First-principles data

- LaMgZn2 [Fm-3m]: phonons alone in r2SCAN, at 300 K electron mean free path λ at 300 K (r2SCAN) 8.1 nm
- Li4O5W [P-1]: a learned potential, Reuss's bound at 300 K, on a structure that the potential relaxed and DFT didn't K_R (300 K, MLIP) 79.7 GPa
- magnesium nickel hydride [I-42m]: r2SCAN meta-GGA cell volume per atom 9.9 Å³ per atom [lab value: Mg2NiH4 (C2/m): volume = 9.81 Å³/atom (diffraction)]
- AcK2Nb2O7 [I4/mmm]: anisotropic Eliashberg theory in r2SCAN r2SCAN superconducting critical temperature from the anisotropic Eliashberg equations 0.0 K